Calculated properties

GFN1-xTB (tight binding) gives spinel MgTi2O4 a volume of 9.2 Å³/atom.

PBEsol predicts that HfW2VO8 (hafnium tungsten vanadium oxide) (space group #115) (remark: doubtful) has a volume of 11.5 Å³/atom.

r2SCAN+rVV10 gives Ta2Cu intermetallic (space group #123) a volume of 17.7 Å³/atom.

MS2 predicts that AgCu3Ni2Sn2 intermetallic (space group #160) has a volume of 14.0 Å³/atom.

GFN1-xTB (tight binding) gives InGa3N4 (indium gallium nitride) (space group #156) a volume of 13.9 Å³/atom.

PET-OMat-S (machine-learned potential) gives Ti3NiSi4 (titanium nickel silicide) (space group #6) a volume of 14.2 Å³/atom.

Measurements on K3NaCr2O8 (P-3m1) at ambient pressure find a volume of 15.97 Å³/atom (diffraction). PBE gives K3NaCr2O8 (potassium sodium chromium oxide) (space group #164) (1.5 GPa) a volume of 15.9 Å³/atom.

PBE predicts that AgCuAl2 intermetallic (space group #25) has a volume of 15.4 Å³/atom.

PBEsol gives InGaAsSb (space group Pm) a volume of 28.4 Å³/atom.

PBEsol gives Ru3Pb2Se2 (ruthenium lead selenide) (space group #166) a volume of 19.0 Å³/atom.

Stillinger-Weber (force field) predicts that Hg2Zn2SeSTe2 (space group #156) (+3% [0001] uniaxial strain) has a volume of 27.7 Å³/atom.

PBEsol gives Al4WC5 (space group R-3m) a volume of 9.7 Å³/atom.

Measurements on unstrained ScB2 (P6/mmm) find a volume of 10.08 Å³/atom (diffraction). r2SCAN predicts that AlB2-type ScB2 (+2% [11-20] uniaxial strain) has a volume of 10.3 Å³/atom.

PET-OMat-S (machine-learned potential) gives HfW2ZrSi4 (space group Pm) a volume of 15.8 Å³/atom.

LDA predicts that HgZnSSe (space group #123) has a volume of 19.1 Å³/atom.

r2SCAN predicts that Pb3ZnTe4 (space group Cmmm) has a volume of 32.0 Å³/atom.

PBEsol gives K3BiCl6 (potassium bismuth chloride) (space group #225) a volume of 34.9 Å³/atom.

In experiments on GaN (P63mc), the volume is 11.52 Å³/atom (diffraction). PBEsol gives wurtzite GaN (space group #186) a volume of 11.4 Å³/atom.

PET-MAD-S 1.6 (machine-learned potential) gives Sr2CaF6 (space group Immm) (+1.2% biaxial strain in the (001) plane) a volume of 15.5 Å³/atom.

rev-vdW-DF2 gives Ta2NbCN2 (space group Amm2) a volume of 11.6 Å³/atom.

MACE-MPA-0 (machine-learned potential) gives LaOs4Sb12 (lanthanum osmium antimonide) (space group #204) a volume of 24.5 Å³/atom.

r2SCAN+rVV10 predicts that anti-Ruddlesden–Popper Ca4Bi2O has a volume of 26.1 Å³/atom.

PBE predicts that inverse Heusler Mn2CoSi has a volume of 11.1 Å³/atom.

PBEsol predicts that Pt3NiAl4 intermetallic (space group #146) ((0001)-plane biaxial strain: -1.2%) has a volume of 13.7 Å³/atom.

PBEsol gives PtNi3GeSi3 (space group #6) a volume of 13.0 Å³/atom.

PET-OMat-S (machine-learned potential) predicts that SnGe3O8 (space group #148) has a volume of 9.6 Å³/atom.

EAM (force field) predicts that PtAu (space group P-6m2) has a volume of 17.1 Å³/atom.

In the lab, unstrained ZnS (P63mc) shows a volume of 19.81 Å³/atom (diffraction). PBE predicts that wurtzite ZnS (space group P63mc) (+2% biaxial strain in the (0001) plane) has a volume of 20.8 Å³/atom.

PBE gives KNaGeF6 (space group F-43m) (-0.5% biaxial strain in the (001) plane) a volume of 15.7 Å³/atom.

PBE+D3(BJ) predicts that BiAsSb6Se12 (space group #6) ((001)-plane biaxial strain: -1%) has a volume of 25.8 Å³/atom.

r2SCAN+D3(BJ) gives InSe (indium selenide) (space group #160) a volume of 29.6 Å³/atom.

GFN1-xTB (tight binding) gives WMoS3Se (space group P3m1) (+2.4% biaxial strain in the (0001) plane) (remark: doubtful: it relaxed to a cell whose proportions differ from the given one's by over 8%) a volume of 18.5 Å³/atom.